First-principles data

MgSrF4 [P2_1, monoclinic], on the r2SCAN structure by hybrid DFT (HSE06) → computed band gap 9.1 eV
scheelite-type MoBaO4, on the r2SCAN structure by B3LYP → computed band gap 5.9 eV [measured: band gap = 4.43 eV (Urbach fit of absorption edge)]
pyrite-type ZnS2, on the r2SCAN structure by DD-r2SCANH with spin-orbit coupling → computed band gap 2.7 eV [measured: band gap = 2.7 eV]
TiCu3LiS4 [P-43m, cubic] by rVV10 → computed band gap 1.5 eV [measured: band gap = 2.23 eV (powder, diffuse reflectance)]